formula & symmetry & functional & result & observed \\
\hline
Tl2TeI6 & P21/c & LAK & formation energy -0.46 eV per atom & - \\
α-Fe2O3 & R-3c & optB88-vdW & volume 9.9 Å³ per atom & volume = 10.06 Å³/atom (diffraction) \\